Compound	Symmetry	Case	Theory	Remark	Heat of formation [eV/atom]	experimental value
AlInSe₂	Cm, no. 8	-	r2SCAN+D3(BJ)	-	-0.76	-
La₃IrO₇	Cmcm, no. 63	-	BLYP	doubtful: it includes the strain energy of another functional's geometry	-2.86	-
TiSnS₃Se	Cm, no. 8	free-standing 2D crystal, 1-layer	r2SCAN+D3(BJ)	-	-0.89	-
Ca₃Pd₂Ag₇	R3̄m, no. 166	-	WC	doubtful: it includes the strain energy of another functional's geometry	-0.31	-
YGaCu2O4	Imm2	-	SOGGA11	doubtful: it includes the strain energy of another functional's geometry	-1.42	-
VMoRu	P4/nmm, no. 129	-	r2SCAN+SOC	doubtful: it includes the strain energy of another functional's geometry	-0.14	-
Ni₄Cu₂Ag₂In₃Sn	Imm2, no. 44	-	MACE-MPA-0 (machine-learned potential)	-	-0.01	-
NbMoSe2Te2	Cm	-	SevenNet-l3i5 (machine-learned potential)	doubtful: it includes the strain energy of another functional's geometry	-0.52	-
SrRuSb2	P4/nmm	-	OFR2	doubtful: it includes the strain energy of another functional's geometry	-0.56	-
InGaAl₈As₄Sb₆	Pm, no. 6	-	DFT (LDA)	-	-0.22	-
Ti₂NbTaCo₄Si₄	Pmm2, no. 25	-	DFT (PBEsol)	-	-0.48	-
Ti₅Ru	P4/mmm, no. 123	-	MS1	doubtful: it includes the strain energy of another functional's geometry	-0.24	-
Fe₅Pt₄Ni	Pmmm, no. 47	-	PET-OMat-S (machine-learned potential)	-	-0.19	-
Au₃Ag₆In₂	C2/m, no. 12	-	hybrid DFT (HSE06)	doubtful: it includes the strain energy of another functional's geometry	-0.11	-
Cs2K3CuBi2	R3m	-	hybrid DFT (HSE06)	-	-0.38	-
Ru₂Rh₂Co₅	Imm2, no. 44	-	MS1	doubtful: it includes the strain energy of another functional's geometry	0.03	-
Y₃Pd₂Cd₄	C2/m, no. 12	-	DFT (r2SCAN)	-	-0.56	-
Zr₃TiSe₈	P3̄m1, no. 164	-	rev-vdW-DF2	-	-1.30	-
Cs3Rb2CuSb2	R-3m	-	hybrid DFT (HSE06)	-	-0.42	-
Nb₂MoWO₁₀	P4̄m2, no. 115	-	MS0	-	-2.39	-
Ta₈RuAlC₆	P6̄m2, no. 187	-	DFT (PBEsol)	-	-0.62	-
Sc4HfAl2	R-3m	-	hybrid DFT (HSE06)	doubtful: it includes the strain energy of another functional's geometry	-0.26	-
In₂FeCo₉N₃	P3̄m1, no. 164	-	MACE-MPA-0 (machine-learned potential)	-	0.01	-
Ti4Pd4Zn	I4/mmm	-	r2SCAN+SOC	doubtful: it includes the strain energy of another functional's geometry	-0.48	-
ScZr₅Rh₆	Cmmm, no. 65	-	DFT (r2SCAN)	-	-0.85	-
Ba₃SrAg	Pm3̄m, no. 221	-	DFT (r2SCAN)	-	-0.07	-
Cu₃In	I4/mmm, no. 139	-	BEEF-vdW	doubtful: it includes the strain energy of another functional's geometry	0.06	-
YAgCuIn	F-43m	-	DFT (LDA)	doubtful: it includes the strain energy of another functional's geometry	-0.36	-
HfMoSi	Pnma, no. 62	-	AM05	doubtful: it includes the strain energy of another functional's geometry	-0.77	-
Mg₄Te₃S	Cm, no. 8	-	DFT (PBEsol)	-	-0.94	-
Cu₃AsSe₄	Pmn2₁, no. 31	-	DFT (LDA)	doubtful: it includes the strain energy of another functional's geometry	-0.11	Cu3AsSe4 (I-42m): formation enthalpy -0.1895 eV/atom (powder, 298 K, EMF)
Zr₂TaGe₂	P4/mbm, no. 127	-	rVV10	doubtful: it includes the strain energy of another functional's geometry	-0.60	-